DFT results

Calculations on triclinic manganese tungstate (P1̄) with DFT (r2SCAN) (remark: not the ground state; without LO-TO splitting) yield a highest zone-center phonon frequency of 848 cm-1. Measurements on MnWO4 (P2/c) find a highest zone-centre phonon of 885 cm⁻¹ (Raman scattering).

With SCAN, we obtain for YScC (P2/m) (+0.8% uniaxial strain along [010]) a density of states within about 0.2 eV of the Fermi level of 0.768 states/eV per atom.

With DFT (r2SCAN), we obtain for monoclinic FeCo₃Pt₂ (P2/m) a net magnetic moment of 1.6 μB/atom.

With hybrid DFT (HSE06), we obtain for orthorhombic RuAsP (Pmn2₁) (+3% biaxial strain parallel to (001), zero out-of-plane strain) a calculated band gap of 0.9 eV. Measurements on unstrained RuAsP (phase not stated) find a band gap of 0.8 eV.

With hybrid DFT (HSE06), we obtain for tetragonal Mo₂VRh (P4/mmm) (with the lattice vectors of Ta₂VRh) a density of states within about 0.2 eV of the Fermi level of 0.845 states/eV per atom and a mean Fermi velocity of 3.596 10⁵ m/s.

With DFT (LDA), we obtain for KHCl2 (R-3m) a shear modulus (Hill average) of 1.56 GPa, a Young's modulus (Hill average) of 4.55 GPa, an elastic constant C11 of 17.30 GPa, an elastic constant C12 of 13.67 GPa and an elastic constant C13 of 15.74 GPa.

With DFT-PBEsol, we obtain for tetragonal YRuIn₅ (P4/mmm) an elastic constant C33 of 127.7 GPa, an elastic constant C44 of 46.40 GPa, a Poisson's ratio (Hill average) of 0.282, a longitudinal speed of sound in a polycrystal of 4.118 km/s, a transverse speed of sound in a polycrystal of 2.267 km/s and an elastic Debye temperature of 267.3 K.

Calculations on tetragonal YZrBi (P4/nmm) with hybrid DFT (HSE06) (remark: without LO-TO splitting) yield a highest zone-center phonon frequency of 225 cm-1.

With rVV10, we obtain for CuSiO3 (Pmma) (+3% uniaxial strain along [010]) (remark: not the ground state) a largest spin moment on one atom of 0.665 μB, an energy relative to the unstrained cell of 10.23 meV/atom and a uniaxial stress, positive in tension of 9.245 GPa.

With DFT (r2SCAN), we obtain for trigonal Pb₂SiC (P3m1) a volume of 21 Å³/atom.

Calculations on monoclinic Mo₄Si₃Ge (C2/m) with DFT-PBEsol (remark: doubtful: it relaxed to a cell whose proportions differ from the given one's by over 8%) yield a density of states within about 0.2 eV of the Fermi level of 0.727 states/eV per atom, a shear modulus (Hill average) of 82.50 GPa, a Young's modulus (Hill average) of 218.3 GPa, a Poisson's ratio (Hill average) of 0.323, a longitudinal speed of sound in a polycrystal of 6.406 km/s and a transverse speed of sound in a polycrystal of 3.276 km/s.

Calculations on In4GaAs5 (Imm2) with DFT (r2SCAN) (remark: without LO-TO splitting) yield a highest zone-center phonon frequency of 245 cm-1. In the lab, In0.8Ga0.2As (alloy, F-43m) shows a highest zone-centre phonon of 250 cm⁻¹ (far-infrared reflectivity).